Calculations on a sheet of ordered SnS1.5Se0.5 (Cm) (1 layer) with PBEsol+D3 yield an average electron effective mass of 0.35 mₑ. Calculations on a Cl atom occupying a Se lattice site (Cl_Se) in CrCsSe2 (R-3m) (1 in 14) with r²SCAN yield a substitutional energy of -0.3 eV. Calculations on Na2RbH3 (Immm) with HSE06 yield a computed maximum bandgap in the neighbourhood of the Fermi energy of 4.074 eV and a computed energy of the lowest unoccupied state relative to the highest occupied state of 4.074 eV. With HSE06, we obtain for Cd substituting for Ag in Au3Ag2Sn2 (C2/m) (1 in 8) (remark: doubtful: it includes the strain energy of another functional's geometry) a substitutional energy of -0.2 eV. Calculations on a (10-10) film of Pd3Ti3Ge2Si (about 11 Å thick (on the ordered crystal's own axes)) with PBEsol yield an electronic DOS in a window of about ±0.2 eV centered on the Fermi energy of 0.929 states/eV per atom. With r²SCAN, we obtain for neutral antisite Y on the In sublattice (Y_In) in In2ZnY (P4/mmm) (32-atom cell, from the pure elements) an energy of formation of 0.7 eV. With optB88-vdW, we obtain for Bi8Ni3Ca4 (P-4m2) an electronic DOS in a window of about ±0.4 eV centered on the Fermi energy of 0.676 states/eV per atom. Calculations on Mn2WSi (Cmmm) with HSE06 yield a c44 of 190.2 GPa, a νH of 0.242, a longitudinal sound velocity vl (polycrystalline) of 6.955 km s⁻¹, a polycrystalline transverse sound velocity of 4.060 km s⁻¹ and a Debye temperature (elastic) of 588.6 K. With HSE12s, we obtain for a neutral S vacancy (V_S) (site 5 of 8) in a sheet of Sn2NbHfS8 (36-atom cell) (remark: doubtful) a work function Φ of 5.5 eV. Calculations on NbTiHfN3(11-20) surface (P3m1) (4.6 Å film) with MACE-MPA-0 (machine-learned potential) yield a γ_surf of 2.5 J m-2. With r²SCAN+rVV10+SOC, we obtain for a sheet of PbLa2I2 (R-3m) (1 layer) a conduction band minimum below the vacuum level of 4.0 eV. With HSE06, we obtain for Co3IrSb4P4 (P1) a computed E_gap of 0.6 eV. With WC, we obtain for a (10-10) film of Pd3Ta (about 14 Å thick ({10-10} on the underlying hexagonal axes)) an electronic DOS in a window of about ±0.2 eV centered on the Fermi energy of 0.597 states/eV per atom. With HSE12s, we obtain for an Ag atom occupying a Rh lattice site (Ag_Rh) (site 1 of 3) in Rh4La2Ge3Si (P-4m2) (1 in 16) an electronic DOS in a window of about ±0.4 eV centered on the Fermi energy of 0.496 states/eV per atom. Calculations on a Li atom occupying a Sc lattice site (Li_Sc) in rocksalt ScSe (1 in 16) with r²SCAN yield an a of 5.458 Å, a mean dopant-site bond length (CN = 6) of 2.705 Å and an atomic volume change ΔΩ/Ω0 of -0.198 %. With PET-MAD-S 1.6 (machine-learned potential), we obtain for Al3B2P4As(010) surface (Cm) (7.1 Å film) a γ_surf of 0.9 J m-2. Calculations on Ga2PdHf6(10-10) surface (P-62m) (6.7 Å film) with r²SCAN yield a γ_surf of 2.1 J m-2. Calculations on Al2MgSe2Te2 (C2) with PET-OMat-S+D3(BJ) (machine-learned potential) yield a Debye temperature (elastic) of 223.1 K. With HSE06, we obtain for neutral antisite Al on the Fe sublattice (Al_Fe) in Al9Fe2Ba (P6/mmm) (24-atom cell, from the pure elements) (remark: doubtful: it includes the strain energy of another functional's geometry) an energy of formation of 0.7 eV. With PBEsol, we obtain for Fe3Pt (P63/mmc) a cell volume per atom of 12 A^3/atom. When Fe3Pt (Pm-3m) is measured, the volume is 14.49 Å³/atom (diffraction). With r²SCAN, we obtain for a Br atom occupying a Te lattice site (Br_Te) in MgLi2GeTe4 (I-4) (1 in 16) a substitutional energy of -0.8 eV. Calculations on a neutral C interstitial defect (C_i) in CuNiSr2As2 (P-6m2) (24-atom cell, from the pure elements) with SG4 (remark: doubtful: it includes the strain energy of another functional's geometry) yield an energy of formation of 2.6 eV. With SOGGA, we obtain for Ga2Ti6N (P4/mmm) an electronic DOS in a window of about ±0.4 eV centered on the Fermi energy of 1.075 states/eV per atom. Calculations on the (001) surface of YScO3 (Pnma) (10.8 Å film) with r²SCAN yield an E_vac − E_VBM of 5.8 eV.